Computed values

| crystal | space group | system | experimental value | method | remark | result |
|---|---|---|---|---|---|---|
| NiPS3 | C2/m | - | - | optB86b-vdW | in its own antiferromagnetic order | net magnetization 0.00 μ_B/atom |
| URu2Si2 | I4/mmm | - | - | PBE0 | - | net magnetization 0.53 μ_B/atom |
| NaCl-type neodymium nitride | - | at the r2SCAN geometry | - | TASK | 4f levels left out | theoretical minimum direct band gap 0.69 eV |
| hcp osmium | - | - | a = 2.735, c = 4.319 Å (hcp, 298 K) | HSE06+D3 | - | cell parameter a 2.705 Å; length of lattice vector c 4.254 Å |
| zincblende aluminum phosphide | F-43m | - | zone-centre LO phonon = 62.1 meV, or 501 cm⁻¹ (zincblende) | r2SCAN+D3 | - | highest zone-centre mode frequency (LO/TO splitting included) 507 cm⁻¹; wavenumber of the LO mode at the zone centre 507 cm⁻¹ |
| EuVO4 | I41/amd | - | a = 7.237, c = 6.367 Å (zircon) | BLYP | - | cell parameter a 7.411 Å; length of lattice vector c 6.488 Å |
| YGG (yttrium gallium garnet) | - | - | Debye temperature = 584.5 K (garnet) | PBEsol | - | vL 6.96 km s⁻¹; shear sound velocity 3.80 km s⁻¹; Debye temperature TD 559 K |
| tetragonal potassium azide | - | r2SCAN-D4 optimized structure | electronic permittivity = 2.3 | r²SCAN | - | high-frequency dielectric constant 2.50 |
| α-manganese sulfate | - | - | ordered moment = 4.8 μB (orthorhombic, for Mn, 4.2 K) | r2SCAN0 | - | spin magnetic moment μS on the manganese atom 4.28 μ_B |
| marcasite-type ruthenium diantimonide | - | - | volume = 21.05 Å³/atom (diffraction) | HSE06 | - | volume 21.0 Å³/atom |
| BaY2ZnO5 | Pnma | - | - | r2SCAN+D4 | - | heat of formation -3.21 eV/atom |
| B4C | Cm | - | B4C (R-3m): longitudinal speed of sound = 13.9 km/s (typical polycrystalline ceramic, density 2.52 g/cm3), transverse speed of sound = 8.74 km/s (ceramic, 298 K, hot-pressed, 97% purity, about 99% dense, unstressed, ultrasonic pulse-echo); B4C (rhombohedral, R-3m): Debye temperature = 1300 K | optB88-vdW | - | vL 14.1 km s⁻¹; shear sound velocity 8.93 km s⁻¹; Debye temperature TD 1505 K |